| Formula | Symmetry | Method | Volume [Å3/atom] | experiment |
|---|---|---|---|---|
| rutile HfO2 | P42/mnm, No. 136 | r2SCAN | 12.4 | HfO2 (P21/c): volume 11.53 Å³/atom (diffraction) |